Calculated properties

[HSE03] half-Heusler LuPtSb (space group F-43m, no. 216): theoretical Eg^dir = 0.430 eV
[r2SCAN] bcc Ba, +2.4% uniaxial strain along [111]: phonon-limited basal-plane resistivity at room temperature = 26.26 micro-ohm cm, e-ph resistivity at room temperature (I ∥ c) = 23.46 micro-ohm cm, electron-phonon coupling constant λ = 0.213, mean free path le of conduction electrons at room temperature = 14.35 nm; vs measured: unstrained Ba (Im-3m): resistivity = 33.2 μΩ cm (polycrystal, 293 K, handbook value), resistivity = 34 μΩ cm (298 K)
[PBEsol] CsK2P (space group Fm-3m, no. 225): incompressibility = 17 GPa
[PBEsol] Na2Rb (space group P-3m1, no. 164) (remark: doubtful: the cell and its end members may not have kept one structure): ΔE_mix vs. Im-3m Rb and Im-3m Na = 45.76 meV/atom
[PBEsol] hcp Ti: lattice parameter a = 2.902 angstrom, lattice parameter c = 4.586 angstrom, theoretical density = 4.753 g/cm^3, mean nearest-neighbour distance = 2.840 angstrom; vs measured: a = 2.95, c = 4.683 Å (α, hcp), density = 4.54 g/cm³ (hexagonal)
[PET-OMAD-S (machine-learned potential)] SiSn (space group R-3m, no. 166): wavenumber of the lowest-lying optical phonon at the Brillouin zone centre (negative if imaginary) = 34.39 cm^-1
[PET-OMAD-S (machine-learned potential)] layered CoLiO2 (space group R-3m, no. 166), at 15 GPa: Voigt–Reuss–Hill shear modulus = 120.9 GPa, VRH-averaged elastic modulus E = 304.4 GPa, elastic stiffness constant C11 = 467.7 GPa, elastic stiffness constant C12 = 156.8 GPa, elastic stiffness constant C13 = 113.2 GPa, elastic stiffness constant C33 = 273.0 GPa; vs measured: CoLiO2 (R-3m) at ambient pressure: shear modulus = 80 GPa (pulse-echo ultrasound), Young's modulus = 198 GPa (pulse-echo ultrasound)
[PBEsol] Mo2TaTi (space group P2/m, no. 10): DOS near EF (about ±0.2 eV) = 1.134 states/eV per atom, average vF = 3.993 10⁵ m/s, Voigt–Reuss–Hill shear modulus = 62.73 GPa, VRH-averaged elastic modulus E = 171.4 GPa, unscreened plasma energy averaged over polarisation directions = 6.867 eV, product of resistivity and electron mean free path, averaged over directions = 5.485 10⁻¹⁶ Ω m²
[PBEsol+D3(BJ)] wurtzite InN (space group P63mc), at 20 GPa: theoretical Eg^dir = 0.247 eV; vs measured: InN (P63mc) at ambient pressure: band gap = 0.7 eV (approximate)
[HSE06@PBE] c-BN: theoretical bandgap energy = 5.86 eV; vs measured: band gap = 6.0 eV (cubic (zincblende), indirect)
[PBEsol] AsB2Sb (space group P-4m2, no. 115), +3.6% biaxial strain in the (001) plane: theoretical bandgap energy = 0.24 eV
[vdW-DF2] RuAgRh2 (space group P3m1): DOS near EF (about ±0.2 eV) = 1.669 states/eV per atom, average vF = 2.503 10⁵ m/s
[r2SCAN] fcc Ag, at 1.5 GPa: V/N = 17.0 A^3/atom; vs measured: Ag (Fm-3m) at ambient pressure: volume = 17.06 Å³/atom (diffraction)
[PBEsol] K4H3I (space group Pm-3m): hole effective mass mh* harmonically averaged over directions = 3.937 m0, Voigt–Reuss–Hill shear modulus = 8.10 GPa, VRH-averaged elastic modulus E = 20.14 GPa, highest Γ-point phonon frequency of the simulation cell = 427.9 cm^-1, Poisson's ratio (Hill) = 0.244, vL (polycrystal) = 3.577 km/s
[PBEsol] WTaCSi (space group P3m1): DOS near EF (about ±0.2 eV) = 0.592 states/eV per atom, average vF = 3.312 10⁵ m/s, Voigt–Reuss–Hill shear modulus = 119.5 GPa, VRH-averaged elastic modulus E = 311.5 GPa, elastic stiffness constant C11 = 359.9 GPa, elastic stiffness constant C12 = 215.5 GPa
[RPBE+SOC] HgMgS2 (space group P-4m2, no. 115), -3% uniaxial strain along [001], other dimensions held: electron effective mass m* = 0.18 m0